Computed values

Task: estimate the r2SCAN result for ZnCa5O6 (P-6m2, #187) (biaxial ε∥ = +3%, (0001) plane).
Answer: atomic volume 16.5 Å³/atom

As measured, unstrained Fe (Im-3m) has an ordered moment of 2.2 μB (for Fe, polarized neutron diffraction).
Task: estimate the PBE result for bcc elemental iron (Im-3m, #229) ((001) in-plane biaxial strain of +3%, no out-of-plane cell relaxation).
Answer: DOS near EF (about ±0.2 eV) 1.079 states/eV per atom, average Fermi velocity 3.457 10⁵ m/s and largest atomic spin magnetic moment 2.462 Bohr magnetons

As measured, unstrained La2O2S (P-3m1) has a volume of 19.70 Å³/atom (diffraction).
Task: estimate the MACE-MPA-0 (machine-learned potential) result for hexagonal lanthanum oxysulphide (-2.4% uniaxial deformation along [0001]).
Answer: atomic volume 19.7 Å³/atom

Task: estimate the LDA result for TiHfLaLiO6 (F-43m, #216) (10 GPa).
Answer: calculated direct gap Eg,dir 2.430 eV

Q: What does PBEsol give for an ultrathin sheet of ordered BiScSe0.5Te2.5 (remark: doubtful)?
A: The VBM depth below vacuum is 5.28 eV.

Q: What does PET-MAD-S 1.6 (machine-learned potential) give for Al3P2As (Pmm2, #25)?
A: The atomic volume is 21.3 Å³/atom.

Q: What does PBEsol give for an ultrathin sheet of GeSb2Se2Te2 (under an in-plane biaxial strain of +0.75%)?
A: The conduction-band effective mass is 0.12 m_0.

Experimentally, Pb2Se2VO8Cl (P21) at ambient pressure has a volume of 15.75 Å³/atom (293 K, diffraction).
Task: estimate the PET-OMat-S (machine-learned potential) result for Pb2Se2VO8Cl (P21, #4) (6 GPa).
Answer: atomic volume 14.8 Å³/atom

Q: What does HSE06@PBE give for MoW2O9 (Cmmm, #65) ((010) in-plane biaxial strain of +2%, no out-of-plane cell relaxation)?
A: The calculated band gap is 1.79 eV.

Task: estimate the MACE-MPA-0 (machine-learned potential) result for AuPd (Pm-3m, #221) (in the PdCu lattice).
Answer: single-crystal elastic constant C11 385.9 GPa, single-crystal elastic constant C12 435.3 GPa and single-crystal elastic constant C44 196.4 GPa

Experimentally, unstrained WSe2 (P63/mmc) has a volume of 20.15 Å³/atom (diffraction).
Task: estimate the vdW-DF-cx result for 2H-WSe2 (P63/mmc) (-0.8% uniaxial strain along [1-100]).
Answer: atomic volume 20.4 Å³/atom

Task: estimate the PBE result for ordered LiTa0.5Nb0.5O3 (R3, #146) (biaxial ε∥ = +4.5%, (0001) plane).
Answer: calculated band gap 3.94 eV

Q: What does LDA give for Sb2Te3 (R-3m) (+3% biaxial strain in the (0001) plane, other dimensions held)?
A: The ΔE vs. the undeformed cell is 17.74 meV per atom and the average in-plane stress (tensile positive) is 2.816 GPa.

Q: What does PET-OMat-S (machine-learned potential) give for Mg3Zn5O8 (Pm) (+1.5% shear strain between [001] and [010])?
A: The ΔE vs. the undeformed cell is 0.405 meV per atom and the shear stress component is 0.689 GPa.

Task: estimate the GFN1-xTB (tight binding) result for Sn2Ge5Si (P3m1) (+0.75% uniaxial strain along [0001]).
Answer: ΔE vs. the undeformed cell 0.485 meV per atom and axial stress under uniaxial loading (tensile positive) 0.761 GPa

Q: What does PBE give for Fe2GaB2 (P63/mmc)?
A: The atomic volume is 9.8 Å³/atom.

Task: estimate the EAM (force field) result for mu-phase Fe6Ta7 ((0001) in-plane biaxial strain of +1.6%, no out-of-plane cell relaxation).
Answer: ΔE vs. the undeformed cell 9.210 meV per atom and average in-plane stress (tensile positive) 6.221 GPa

Q: What does PBEsol give for MoW2C3Si3 (I4mm, #107)?
A: The atomic volume is 11.3 Å³/atom.

Task: estimate the PBE result for a sheet of In2Ga4Se3S3 (remark: doubtful).
Answer: VBM depth below vacuum 6.01 eV

Task: estimate the PBEsol result for Zr3Hf4N7 (R-3m, #166) (-0.5% uniaxial deformation along [0001]).
Answer: DOS near EF (about ±0.4 eV) 0.299 states/eV per atom, ΔE vs. the undeformed cell 0.322 meV per atom and axial stress under uniaxial loading (tensile positive) -1.710 GPa

Q: What does PBE give for VGe3 (Pm-3n)?
A: The DOS near EF (about ±0.2 eV) is 0.535 states/eV per atom and the largest atomic spin magnetic moment is 1.398 Bohr magnetons.

Task: estimate the PET-OMAD-S (machine-learned potential) result for CdRuPSb (R3m) (remark: without LO-TO splitting).
Answer: highest Γ-point phonon frequency 439 1/cm

Q: What does revPBE give for indium monophosphide (P63/mmc, #194) (remark: doubtful: it includes the strain energy of another functional's geometry)?
A: The energy difference ΔE with respect to the zincblende phase is 328.5 meV per atom.

Task: estimate the PW91 result for Cs2TeSe2 (Cmc21).
Answer: calculated direct gap Eg,dir 0.842 eV

Task: estimate the CHGNet 0.3.0 (machine-learned potential) result for vacancy-ordered double perovskite cesium hexabromoplatinate(IV).
Answer: atomic volume 35.9 Å³/atom

Task: estimate the LDA result for hexagonal NiMg2 (biaxial ε∥ = -2.4%, (10-10) plane).
Answer: DOS near EF (about ±0.4 eV) 0.460 states/eV per atom

Q: What does PBE give for W5TiN6 (C2/m, #12)?
A: The formation energy per atom is -0.41 eV atom⁻¹.

Q: What does LDA give for ordered SrZr0.5Hf0.5O3 (P4mm, #99) (remark: doubtful)?
A: The harmonic mean of the directional hole effective masses is 1.341 m_0.

Task: estimate the r2SCAN result for Hf2CSi (Pmmn, #59).
Answer: DOS near EF (about ±0.2 eV) 0.216 states/eV per atom

Task: estimate the HSE06@PBE result for an ultrathin sheet of ordered BiBr1.5I1.5 (uniaxially strained in-plane by +1.2%, normal to a shortest lattice vector).
Answer: calculated direct gap Eg,dir 3.568 eV

Q: What does r2SCAN give for Al3As2Sb (P3m1) (+1% biaxial strain in the (10-10) plane)?
A: The atomic volume is 25.3 Å³/atom.

Q: What does PBE give for PtIrP2F2 (P3m1, #156) (1.5 GPa)?
A: The DOS near EF (about ±0.2 eV) is 0.535 states/eV per atom.